DFT results

Calculations on the (10-10) facet of rhombohedral Al$_3$Ba$_3$SiGe$_2$ (R32, no. 155) (t$_{film}$ = 6.6 Å) with GGA-PBEsol yield a density of states within about 0.2 eV of the Fermi energy of 0.383 states/eV per atom.
With optB86b-vdW, we obtain for the (11-20) facet of rhombohedral TaTiSi$_2$ (R-3m, no. 166) (t$_{film}$ = 7.2 Å) a density of states within about 0.2 eV of the Fermi energy of 0.800 states/eV per atom.
Calculations on the (100) facet of orthorhombic MoNb (Cmmm, no. 65) (t$_{film}$ = 9.7 Å) with WC yield a density of states within about 0.2 eV of the Fermi energy of 1.328 states/eV per atom.
With vdW-DF-cx, we obtain for monoclinic SnZrSe$_4$ (C2/m, no. 12) a density of states within about 0.2 eV of the Fermi energy of 0.256 states/eV per atom.
With WC, we obtain for a (100) film of NbMnGe4 (about 8 Å thick ({001} on the underlying tetragonal axes)) a density of states within about 0.2 eV of the Fermi energy of 0.706 states/eV per atom, an electron spin polarization in an energy window around E$_F$ of 3.70 % and a maximum site-projected spin moment of 2.071 Bohr magnetons.
Calculations on the (10-10) facet of rhombohedral AgCo (R-3m, no. 166) (t$_{film}$ = 6.3 Å) with GGA-PBE yield a density of states within about 0.2 eV of the Fermi energy of 1.169 states/eV per atom, an electron spin polarization in an energy window around E$_F$ of -71.41 % and a maximum site-projected spin moment of 1.858 Bohr magnetons.
Calculations on tetragonal ordered Ta$_2$Se$_{0.5}$S$_{0.5}$ (P4mm, no. 99) with PBE+D3(BJ) yield a density of states within about 0.2 eV of the Fermi energy of 0.514 states/eV per atom.
Calculations on the (10-10) surface of CsC8 (P6/mmm) (8.6 Å film) with GGA-PBEsol yield a density of states within about 0.2 eV of the Fermi energy of 0.523 states/eV per atom.
With GGA-PBEsol, we obtain for the (100) facet of monoclinic ordered Hf$_{0.8}$Ti$_{0.2}$C (C2/m, no. 12) (t$_{film}$ = 18.6 Å) a density of states within about 0.2 eV of the Fermi energy of 0.300 states/eV per atom.
With GGA-PBEsol, we obtain for the (100) facet of C11b PdTi$_2$ (t$_{film}$ = 4.6 Å) a density of states within about 0.2 eV of the Fermi energy of 1.650 states/eV per atom.
With GGA-PBE, we obtain for the (001) facet of tetragonal SnAuCu (I4/mmm, no. 139) (t$_{film}$ = 6.4 Å) (remark: doubtful) a density of states within about 0.2 eV of the Fermi energy of 0.360 states/eV per atom.
With RPBE, we obtain for tetragonal CuFe (P4/mmm, no. 123) a density of states within about 0.2 eV of the Fermi energy of 0.971 states/eV per atom, an average band velocity magnitude at E$_F$ of 3.521 10⁵ m/s, an electron spin polarization in an energy window around E$_F$ of -57.95 % and a maximum site-projected spin moment of 2.478 Bohr magnetons. In the lab, Fe0.5Cu0.5 (alloy, Fm-3m) shows an ordered moment of 2.35 μB (for Fe, low-temperature saturation magnetization).
With GGA-PBEsol, we obtain for the (100) surface of C54 TiGe2 (Fddd) (6.2 Å film) a density of states within about 0.2 eV of the Fermi energy of 0.876 states/eV per atom.
Calculations on the (110) facet of cubic CdAuSb (F-43m, no. 216) (t$_{film}$ = 7.1 Å) with GGA-PBE yield a density of states within about 0.2 eV of the Fermi energy of 0.447 states/eV per atom.
With LDA, we obtain for HfTaSe4 (P2/m) a density of states within about 0.2 eV of the Fermi energy of 0.355 states/eV per atom, a G$_H$ of 36.27 GPa and a VRH Young's modulus of 87.46 GPa.
With GGA-PBEsol, we obtain for a (110) film of Cu (about 10 Å thick) (remark: doubtful) a density of states within about 0.2 eV of the Fermi energy of 0.312 states/eV per atom.